Computed values

Task: estimate the hybrid DFT (HSE06) result for NiGa2S4 (space group No. 164).
Answer: computed VBM–CBM gap 2.09 eV
Experiment gives it a band gap of 1.6 eV (0 K, indirect absorption edge against temperature).

Task: estimate the DFT (r2SCAN) result for the BiRe2O6 (1 0 0) surface (space group No. 15) (remark: on (100), with the saddle 0.53 eV below the gas).
Answer: r2SCAN activation energy for H2O dissociation from the gas phase 0.00 eV

Q: What does DFT (r2SCAN) give for the CsHfVO5 (2 0 1) surface (space group No. 33)?
A: The specific surface energy is 0.76 J/m2.

Task: estimate the DFT (r2SCAN) result for IrPd4In5 (space group No. 65).
Answer: average volume per atom 17.3 Å3/atom